First-principles data

Within DFT (r2SCAN), Si2CGe in Fmm2 is found to have a lattice constant a of 3.495 Å, a lattice constant b of 8.843 Å, a lattice constant c of 8.465 Å, a density of 3.574 g/cm³ and a mean distance to the nearest neighbour of 1.958 Å.
Within DFT (r2SCAN), Cs2SnCl2I2 in I4/mmm is found to have a lattice constant a of 5.611 Å, a lattice constant c of 19.12 Å, a density of 3.912 g/cm³ and a mean distance to the nearest neighbour of 3.180 Å. When it is measured, a = 5.59, b = 5.59, c = 18.898 Å (single crystal, 293 K, single-crystal X-ray diffraction).
BiTeF in P63mc (biaxially strained by +2% in the (0001) plane) was studied in DFT (r2SCAN), where its lattice constant a equals 4.257 Å, its lattice constant c equals 10.81 Å, its density equals 6.962 g/cm³, its mean distance to the nearest neighbour equals 2.722 Å, its shortest distance from Bi to its first shell of neighbours equals 2.574 Å and its longest distance from Bi to its first shell of neighbours equals 2.574 Å.
YPt2Pd in Cmmm was studied in DFT (r2SCAN), where its lattice constant a equals 5.750 Å, its lattice constant b equals 5.751 Å, its lattice constant c equals 4.158 Å, its density equals 14.14 g/cm³, its mean distance to the nearest neighbour equals 2.875 Å and its mean distance from Y to its 12 nearest neighbours equals 2.897 Å.
Within DFT (r2SCAN), Sc3Cu2Zn in P4/mmm is found to have a lattice constant a of 3.268 Å, a lattice constant c of 9.808 Å, a density of 5.189 g/cm³ and a mean distance to the nearest neighbour of 2.813 Å.
In4GaNAs4 in I-4 was studied in DFT (r2SCAN), where its lattice constant a equals 9.127 Å, its lattice constant c equals 5.810 Å, its density equals 5.783 g/cm³ and its mean distance to the nearest neighbour equals 2.322 Å.
Within r2SCAN+D3(BJ), bismuth selenochloride (BiSeCl) in Cmc21 is found to have a lattice constant a of 4.101 Å, a lattice constant b of 7.101 Å, a lattice constant c of 12.27 Å, a density of 6.009 g/cm³, a mean distance to the nearest neighbour of 2.866 Å and a mean distance from Cl to its 3 nearest neighbours of 2.936 Å.
Within DFT (r2SCAN), NaCl-type cadmium selenide is found to have a lattice constant a of 5.691 Å, a density of 6.896 g/cm³, a mean distance to the nearest neighbour of 2.846 Å, a shortest distance from Se to its first shell of neighbours of 2.846 Å and a longest distance from Se to its first shell of neighbours of 2.846 Å. When CdSe (hexagonal, P63mc) is measured, the density is 5.67 g/cm³.
delafossite AgAlO2 in R-3m was studied in DFT (r2SCAN), where its lattice constant a equals 2.880 Å, its lattice constant c equals 18.39 Å, its density equals 6.293 g/cm³, its mean distance to the nearest neighbour equals 1.966 Å, its shortest distance from Ag to its first shell of neighbours equals 2.110 Å and its longest distance from Ag to its first shell of neighbours equals 2.110 Å. In experiments on it, a = 2.887, c = 18.316 Å (3-layer polytype, powder XRD).
Within DFT (PBEsol), Nb2Ni3Co in R-3m (at 2.5 GPa) is found to have a lattice constant a of 4.696 Å, a lattice constant c of 11.62 Å, a density of 9.444 g/cm³, a mean distance to the nearest neighbour of 2.486 Å, a shortest distance from Co to its first shell of neighbours of 2.364 Å and a longest distance from Co to its first shell of neighbours of 2.364 Å.
Within DFT (r2SCAN), Al4NAs3 in Amm2 (biaxially strained by +2% in the (010) plane) is found to have a lattice constant a of 3.859 Å, a lattice constant b of 7.523 Å, a lattice constant c of 10.88 Å, a density of 3.647 g/cm³, a mean distance to the nearest neighbour of 2.202 Å and a shortest distance from As to its first shell of neighbours of 2.361 Å.
Within DFT (r2SCAN), BaHgSe2 in Amm2 (-1% axial strain in the [100] direction) is found to have a lattice constant a of 4.356 Å, a lattice constant b of 11.69 Å, a lattice constant c of 9.972 Å, a density of 6.489 g/cm³, a mean distance to the nearest neighbour of 2.735 Å and a shortest distance from Se to its first shell of neighbours of 2.482 Å.
ZrTi2O6 in Cm was studied in DFT (r2SCAN), where its lattice constant a equals 9.820 Å, its lattice constant b equals 3.653 Å, its lattice constant c equals 6.625 Å, its density equals 4.516 g/cm³, its mean distance to the nearest neighbour equals 1.882 Å and its β of the conventional cell equals 118.9 °. When ZrTi2O6 (srilankite, Pbcn) is measured, the density is 4.77 g/cm³.
ordered In1.5Al0.5O3 in P-6m2 (+1.6% axial strain in the [11-20] direction) was studied in hybrid DFT (HSE06), where its lattice constant a equals 3.404 Å, its lattice constant c equals 12.05 Å, its density equals 6.343 g/cm³, its mean distance to the nearest neighbour equals 2.015 Å, its shortest distance from Al to its first shell of neighbours equals 1.830 Å and its longest distance from Al to its first shell of neighbours equals 1.989 Å.
Within DFT (r2SCAN), In3AlP2Sb2 in Pmm2 is found to have a lattice constant a of 4.315 Å, a lattice constant b of 4.350 Å, a lattice constant c of 12.23 Å, a density of 4.895 g/cm³ and a mean distance to the nearest neighbour of 2.615 Å.
Within DFT (r2SCAN), Lu2Pt2Al in C2/m is found to have a lattice constant a of 7.011 Å, a lattice constant b of 8.334 Å, a lattice constant c of 4.247 Å, a density of 12.90 g/cm³, a mean distance to the nearest neighbour of 2.699 Å and a mean distance from Al to its 4 nearest neighbours of 2.569 Å.